{"compound": "Mg₂TeSe", "space_group": "P4/mmm", "system": "(1+1) SL", "method": "SevenNet-l3i5 (machine-learned potential)", "enthalpy of formation [eV atom⁻¹]": -1.0}
{"compound": "ZrScRu₆C₂", "space_group": "P4/mmm", "system": "(1+1) SL", "method": "MS2", "remark": "doubtful: it includes the strain energy of another functional's geometry", "enthalpy of formation [eV atom⁻¹]": -0.3}
{"compound": "La2Pt4AlGeSi2", "space_group": "P4mm", "system": "1 + 1 superlattice", "method": "DFT (PBE)", "enthalpy of formation [eV atom⁻¹]": -1.1}
{"compound": "VNbCN", "space_group": "Pm", "method": "MACE-MPA-0 (machine-learned potential)", "enthalpy of formation [eV atom⁻¹]": -0.6}
{"compound": "Ge₄S₂TeSe", "space_group": "Pm", "system": "(1+1) SL", "method": "rVV10", "enthalpy of formation [eV atom⁻¹]": -0.3}
{"compound": "CsAuO", "space_group": "Cmcm", "method": "r2SCAN meta-GGA", "enthalpy of formation [eV atom⁻¹]": -0.9}
{"compound": "WGeSi", "space_group": "Cmmm", "method": "PET-OMat-S (machine-learned potential)", "enthalpy of formation [eV atom⁻¹]": -0.1}
{"compound": "In₂GaP₂As", "space_group": "Imm2", "method": "PET-MAD-S 1.6 (machine-learned potential)", "enthalpy of formation [eV atom⁻¹]": -0.4}
{"compound": "Zr₂Ta₂C₂PN", "space_group": "P4/mmm", "system": "(2+2) SL", "method": "DFT (PBEsol)", "enthalpy of formation [eV atom⁻¹]": -0.8}
{"compound": "Mn₆Zn₂CN", "space_group": "P4/mmm", "method": "DFT (PBE)", "enthalpy of formation [eV atom⁻¹]": -0.1}
{"compound": "TaWMo", "space_group": "Fmm2", "method": "DFT (PBE)", "remark": "doubtful: it includes the strain energy of another functional's geometry", "enthalpy of formation [eV atom⁻¹]": 0.0}
{"compound": "SnPbSSe", "space_group": "P3m1", "system": "(4+4) SL", "method": "PET-MAD-S 1.6 (machine-learned potential)", "enthalpy of formation [eV atom⁻¹]": -0.5}
{"compound": "WReSe₄", "space_group": "P6̄m2", "method": "r²SCAN+rVV10", "remark": "doubtful: it includes the strain energy of another functional's geometry", "enthalpy of formation [eV atom⁻¹]": -0.3}
{"compound": "LaPd₂Sb₂", "space_group": "P4/nmm", "method": "rVV10", "remark": "doubtful: it includes the strain energy of another functional's geometry", "enthalpy of formation [eV atom⁻¹]": -0.8}
{"compound": "wurtzite AlSb", "space_group": "P63mc", "method": "PET-OMat-S (machine-learned potential)", "enthalpy of formation [eV atom⁻¹]": -0.1, "experiment": "AlSb (F-43m): formation enthalpy -50.4 kJ/mol"}
{"compound": "Hf₃Zr₃O₂", "space_group": "P312", "system": "(2+2) SL", "method": "SevenNet-l3i5 (machine-learned potential)", "enthalpy of formation [eV atom⁻¹]": -1.4}
{"compound": "Fe₂CoAg", "space_group": "Pmmm", "method": "DFT (PBEsol)", "remark": "doubtful: it includes the strain energy of another functional's geometry", "enthalpy of formation [eV atom⁻¹]": 0.3}
{"compound": "Heusler Co₂MnTi", "space_group": "Fm3̄m", "method": "PET-OMat-S (machine-learned potential)", "enthalpy of formation [eV atom⁻¹]": -0.3}
{"compound": "WMoSe₄", "space_group": "P6̄m2", "method": "MS2", "remark": "doubtful: it includes the strain energy of another functional's geometry", "enthalpy of formation [eV atom⁻¹]": -0.6}
{"compound": "Ru2Pt2GeSi3", "space_group": "Pm", "method": "MACE-MPA-0 (machine-learned potential)", "enthalpy of formation [eV atom⁻¹]": -0.6}
{"compound": "orthorhombic palladium monosilicide", "method": "DFT (PBE)", "remark": "doubtful: it includes the strain energy of another functional's geometry", "enthalpy of formation [eV atom⁻¹]": -0.5, "experiment": "formation enthalpy -54 kJ/mol"}
{"compound": "YTaSi₂", "space_group": "Pmc2₁", "method": "MACE-MPA-0 (machine-learned potential)", "enthalpy of formation [eV atom⁻¹]": -0.5}
{"compound": "tin disulfide", "system": "2D slab", "method": "r²SCAN+D3(BJ)", "remark": "doubtful: it includes the strain energy of another functional's geometry", "enthalpy of formation [eV atom⁻¹]": -0.5}
{"compound": "AlBNP", "space_group": "P6̄m2", "method": "PET-OMat-S+D3(BJ) (machine-learned potential)", "enthalpy of formation [eV atom⁻¹]": -0.5}
{"compound": "magnesium silicide", "space_group": "Fm3̄m", "method": "DFT (PBE)", "remark": "doubtful: it includes the strain energy of another functional's geometry", "enthalpy of formation [eV atom⁻¹]": -0.2, "experiment": "formation enthalpy -67 kJ/mol"}
{"compound": "Ba₂F₂BrCl", "space_group": "P2₁/m", "system": "(2+2) SL", "method": "PET-MAD-S 1.6 (machine-learned potential)", "enthalpy of formation [eV atom⁻¹]": -3.6}
{"compound": "ZrCrCN", "space_group": "P3m1", "method": "r2SCAN meta-GGA", "remark": "doubtful: it includes the strain energy of another functional's geometry", "enthalpy of formation [eV atom⁻¹]": -0.5}
{"compound": "MnCoSi", "space_group": "P6₃/mmc", "method": "PET-OMat-S (machine-learned potential)", "enthalpy of formation [eV atom⁻¹]": -0.4}
{"compound": "Ta₂CuAgS₄", "space_group": "P3m1", "system": "(2+2) SL", "method": "DFT (PBE)", "enthalpy of formation [eV atom⁻¹]": -0.7}
{"compound": "Cs₂HgPbF₆", "space_group": "P4/mmm", "system": "(2+2) SL", "method": "DFT (PBE)", "enthalpy of formation [eV atom⁻¹]": -2.3}
{"compound": "MgZnCd₂O₄", "space_group": "P4/mmm", "system": "(1+1) SL", "method": "SevenNet-0 (machine-learned potential)", "enthalpy of formation [eV atom⁻¹]": -1.4}
{"compound": "Sn₂Ge₂S₄Se₃Te", "space_group": "P3m1", "system": "(2+2) SL", "method": "PBE+D3(BJ)", "enthalpy of formation [eV atom⁻¹]": -0.3}